Compound; Space group; Case; measured; Functional; Remark; Result
NbW2Si6; No. 21; uniaxially strained by +3% along [100]; -; PW91; -; mean density of states in a window of roughly ±0.2 eV centred on EF 0.252 states/eV per atom
rock-salt indium monotelluride; -; pressure: 4.5 GPa; -; PBE+D3; without LO-TO splitting; highest phonon wavenumber at q = 0 (without LO–TO splitting) 106 cm-1
HgZn4S5; I-4m2; -; -; DFT-PBE; -; ΔHf -0.66 eV/atom
In5AlN6; No. 8; -; -; AM05; doubtful: the gap is so narrow that the bands may be crossed or inverted; calculated lowest direct bandgap 0.033 eV
CsPbCl2I; No. 47; -; -; HSE06@PBE; -; calculated lowest direct bandgap 3.670 eV
gold dioxide; No. 141; -; -; DFT (r2SCAN); doubtful: it includes the strain energy of another functional's geometry; energy relative to the Cmcm phase 30.75 meV/atom
MnFePd3Ni3; No. 115; -; -; DFT-PBEsol; doubtful; magnetization M 1.21 μB per atom
ordered AlSb0.75P0.25; No. 215; -; -; DFT (r2SCAN); -; "Poisson's ratio (Voigt–Reuss–Hill average) 0.261; empirically estimated Vickers hardness 5.371 GPa; longitudinal wave velocity of the polycrystalline aggregate 5.327 km s⁻¹; polycrystalline shear wave velocity 3.030 km s⁻¹; ΘD (elastic) 334.2 K"
hcp technetium; -; uniaxially strained by +2.4% along [1-100]; -; PET-OMAD-S (machine-learned potential); -; "strain energy per atom 4.946 meV/atom; uniaxial normal stress (compression negative) 5.591 GPa"
ordered Sn0.5Ge0.25Si0.25O2; No. 143; -; -; DFT-PBEsol; -; ΔHf -1.79 eV/atom
TiNbO4; No. 65; shear strain of +2.25% between the [010] and [001] directions; -; DFT-PBE; -; "mean nearest-neighbour distance 2.005 Å; shortest center-to-vertex distance in the O coordination polyhedron 1.990 Å; d_max from O to its first coordination shell 2.049 Å"
marcasite FeS2; Pnnm; +3% biaxial strain in the (001) plane; -; DFT-PBE; -; electron effective mass m* 1.50 m0
magnesium metagermanate; No. 155; (11-20) plane strained biaxially by -0.8%; -; DFT (r2SCAN); -; "strain energy per atom 1.739 meV/atom; average of the two in-plane principal stresses (tension taken as positive) -3.256 GPa"
CdI2-type palladium ditelluride; -; (0001) plane strained biaxially by +2.4%; unstrained PdTe2 (P-3m1): volume 23.90 Å³/atom (113 K, diffraction); RPBE; -; volume per atom 26.6 A^3/atom
TiTaO4; No. 65; -; -; DFT-PBE; -; ΔHf -2.84 eV/atom
PbZnO2; No. 99; uniaxially strained by -1.2% along [110]; -; rev-vdW-DF2; doubtful; electron effective mass m* 0.73 m0
CoNiAl2; No. 4; pressure: 6 GPa; -; optB88-vdW; -; calculated energy gap 0.00 eV
ordered Cd0.2Hg0.8Se; No. 44; -; -; Stillinger-Weber (force field); without LO-TO splitting; highest phonon wavenumber at q = 0 (without LO–TO splitting) 239 cm-1
ordered Ca0.5Sr0.5TiO3; No. 99; -; -; SevenNet-0 (machine-learned potential); -; ΔHf -3.16 eV/atom
Ti3GeO8; Cmmm; on the lattice of Sn3GeO8; -; DFT-PBEsol; -; calculated lowest direct bandgap 1.181 eV
ordered W0.75Mo0.25S2; No. 187; (0001) plane strained biaxially by -3%; -; CHGNet 0.3.0+D3(BJ) (machine-learned potential); -; "strain energy per atom 23.31 meV/atom; average of the two in-plane principal stresses (tension taken as positive) -7.101 GPa"
ordered Zn0.5Cd0.5O; No. 123; (100) plane strained biaxially by +1.2%; -; rev-vdW-DF2+U; -; volume per atom 11.7 A^3/atom
Mg2ZnO3; No. 164; -; -; LDA (VWN); -; calculated lowest direct bandgap 2.331 eV
Re2FeCu; No. 25; -; -; DFT-PBE; -; "unit-cell parameter a 2.669 Å; cell parameter along the b axis 4.282 Å; lattice parameter c 4.683 Å; density 15.26 g/cm³; mean nearest-neighbour distance 2.628 Å; shortest center-to-vertex distance in the Cu coordination polyhedron 2.638 Å"